| Crystal | Symmetry | Case | experiment | Method | Remark | Result |
|---|---|---|---|---|---|---|
| Ni2MnGa(100) | Fm-3m | terminated by a half layer of MnGa, with 2 Ni beneath | - | r2SCAN | - | sphere-integrated magnetisation of the outermost manganese atoms 4.04 Bohr magnetons; sphere-integrated magnetisation of the outermost nickel atoms 0.58 Bohr magnetons |
| SiSe2 (silicon(IV) selenide) | P21/c | silicon vacancy, Wyckoff 4e, x = 0.16, y = 0.15, z = 0.28 | - | HSE06 | further charges may be stable | ε(0/+2) − Ev 0.03 eV; Ec − ε(0/+2) 3.06 eV; ε(−2/0) − Ev 2.38 eV; Ec − ε(−2/0) 0.71 eV |
| InAlSb2 | I-42d | In on Al's site, in the growth that favours it most | - | r2SCAN+rVV10 with HSE06 band edges | - | formation energy E_f of the defect with charge 0 for a Fermi level at the top of the valence band 0.04 eV |
| CuBS2(10-1) | P21 | B-terminated, with S beneath | - | r2SCAN | - | outward displacement of the outermost B atoms relative to the slab centre -0.35 angstrom |
| Cu3VTe3Se | R3m | (10-11) surface, ending in half a plane of Cu over 2 Te, from the bulk band edges | - | r2SCAN | - | E_vac − E_VBM 4.21 eV |
| CoAsS | Pca21 | (010) surface, ending in S over Co | - | r2SCAN | - | surface energy γ 0.96 J/m^2 |
| Ce5Tl3(110) | I4/mcm | terminated by a half layer of Ce2Tl2, with 2 Ce beneath | - | r2SCAN | - | sphere-integrated magnetisation of the outermost cerium atoms 0.59 Bohr magnetons |
| LaTi2Al20(100) | Fd-3m | terminated by 4 Al, with Al beneath | - | r2SCAN | - | work function Φ 4.35 eV |
| SrCd2As2(0001) | P-3m1 | Cd-terminated, with As beneath, from the bulk band edges | - | HSE06 | - | electron affinity (EA) 3.34 eV |
| Ag2HfF6 | P-62m | electron self-trapping | - | r2SCAN | no self-trapped carrier was found | stabilisation energy of the self-trapped state 0.00 eV |
| Ca5P3F | P63/mcm | (0001) surface, ending in half a plane of Ca2F over Ca3P3 | - | r2SCAN | - | energy separation of unfilled surface states below the conduction-band bottom 0.15 eV; mean tensile surface stress (τ11 + τ22)/2 0.3 N/m |
| InAlTe3 | Cc | interstitial hydrogen atom, at the defect's most favorable μ limit | - | r2SCAN+rVV10 with HSE06 band edges | - | defect formation enthalpy with the Fermi energy at midgap 1.42 eV |
| BaRhF6 (barium hexafluoridorhodate(IV)) | R-3m | - | - | r2SCAN | - | mean atomic volume 14.5 Å³/atom |
| Sr4Ta2O9 | P63/m | lanthanum replacing strontium, 2b site (0, 0, 0), under growth conditions most favorable to the defect | - | r2SCAN with HSE06 band edges | - | defect formation enthalpy with the Fermi energy at midgap -1.20 eV |
| CsTmZnSe3 | Cmcm | Cs vacancy, in the growth that favours it most | - | r2SCAN+rVV10 with HSE06 band edges | further charges may be stable | formation energy E_f of the defect with charge 0 for a Fermi level at the top of the valence band 1.38 eV; formation energy E_f of the defect with charge -1 for a Fermi level at the top of the valence band 1.55 eV |
| K2MoO3S | C2/m | (100) surface, ending in K over O | - | r2SCAN | - | mean tensile surface stress (τ11 + τ22)/2 0.1 N/m |
| tetragonal rutile tin(IV) oxide | - | interstitial copper atom | - | DD-RSH-CAM | - | full width at half maximum of the emission band at 300 K for electron capture at charge +3 0.73 eV |
| ordered Mg0.5Hg0.5S | P3m1 | iron replacing magnesium | - | r2SCAN with HSE06 band edges | - | zero-phonon line (ZPL) for hole capture at q = 0 0.97 eV; relaxation energy for hole capture in charge state 0 0.36 eV; avg. phonon energy (h⁺ capture at q = 0) 34 meV; lower-bound estimate of the Huang–Rhys parameter S for hole trapping in charge state 0 10.8; classical barrier height Eb for nonradiative h⁺ capture at q = 0 0.26 eV; emission peak energy for radiative hole capture in charge state 0 0.61 eV |
| TiRh3(100) | Pm-3m | terminated by 2 Rh, with TiRh beneath and, on the other side, TiRh-terminated, with 2 Rh beneath | - | r2SCAN | - | surface energy averaged over both terminations 2.59 J/m^2; directionally averaged mean tensile surface stress f 2.3 N/m |
| Fe2TiO5 (iron(III) titanate) | C2/c | (11-2)-oriented surface, O-terminated, with O beneath | - | r2SCAN+U | - | sphere-integrated magnetisation of the outermost iron atoms 3.73 Bohr magnetons |
| Rb3SmP2S8(001) | P21 | Rb-terminated, with S beneath | - | r2SCAN+rVV10 | - | outward displacement of the outermost Rb atoms relative to the slab centre -0.28 angstrom |
| K2CuNbS4(010) | Fddd | terminated by 2 S, with K2CuNb beneath | - | r2SCAN+rVV10 | - | outward displacement of the outermost S atoms relative to the slab centre -0.21 angstrom |
| AgIr(SO4)2 | C2/m | chlorine replacing oxygen, Wyckoff 8j, (x, y, z) = (0.02, 0.26, 0.29), defect E_f minimized over growth conditions | - | r2SCAN with HSE06 band edges | further charges may be stable | defect formation enthalpy with the Fermi energy at midgap 2.05 eV |
| GeS (germanium(II) sulfide) | P4/nmm | (101)-oriented surface, Ge-terminated, with S beneath, from the bulk band edges | GeS (Pnma): electron affinity = 4.11 eV (photoemission ionisation energy minus band gap) | HSE06 | - | electron affinity (EA) 3.45 eV |